crystal  space group  case  method  remark  result  experiment
hcp Sr  -  -  PBE+D3  -  lowest optical phonon at the zone centre (negative if imaginary) 37.77 cm⁻¹  -
CuZnS2  P3m1  -  DFT (r2SCAN)  -  volume 18.4 Å³ per atom  -
rutile SnO2  -  +1.5% uniaxial strain along [100]  SevenNet-l3i5 (machine-learned potential)  -  energy relative to the unstrained cell 0.966 meV/atom; uniaxial stress, positive in tension 1.651 GPa  -
rock-salt ScS  Fm-3m  -  PW91  -  volume 17.8 Å³ per atom  volume = 17.23 Å³/atom (diffraction)
Y2InN3  P-3m1  -  HSEsol  -  calculated band gap 2.28 eV  -
ordered Ge1.5Si1.5N4  Pm  -2% biaxial strain in the (010) plane  DFT (PBEsol)  doubtful  energy relative to the unstrained cell 14.42 meV/atom  -
LaBiTe3  Cmcm  -  DFT (PBE)  -  density 6.643 g/cm³; mean distance to the nearest neighbour 3.053 Å; lattice constant a 6.055 Å; lattice constant b 14.74 Å; lattice constant c 8.187 Å; mean distance from the Bi site to its 3 nearest neighbours 3.027 Å  -
ordered Ta0.5Nb0.5C  P-6  +3% biaxial strain in the (0001) plane, other dimensions held  DFT-LDA  -  mean distance to the nearest neighbour 2.170 Å; shortest distance from Nb to its first shell of neighbours 2.210 Å; longest distance from Nb to its first shell of neighbours 2.241 Å  -
InGaPAs  P3m1  +2.4% biaxial strain in the (0001) plane  GFN1-xTB (tight binding)  without LO-TO splitting  top optical phonon 314 cm⁻¹  -
CsTaS3  P63mc  -  rev-vdW-DF2  -  calculated band gap 0.47 eV  -
HfSnS2Se2  Cm  +0.8% biaxial strain in the (001) plane  B3LYP  -  calculated smallest direct gap 1.018 eV  -
ordered Na0.6Li0.4F  R-3m  +1.5% uniaxial strain along [0001]  DFT (PBE)  -  mean electron mass 0.67 electron masses  -